Q: What does PBEsol give for tetragonal intermetallic Fe$_{14}$CoNi (No. 139) (+1% biaxial strain in the (001) plane)?
A: The atomic volume is 11 Å^3/atom.

In the lab, RbInMo2O8 (P-3m1) shows a = 5.817, c = 7.623 Å (diffraction).
Q: What does HSE06 give for trigonal rubidium indium molybdate (No. 164)?
A: The a is 5.861 Å, the c lattice constant is 7.780 Å, the calculated density is 3.732 g/cm3 and the average nearest-neighbor distance is 1.891 Å.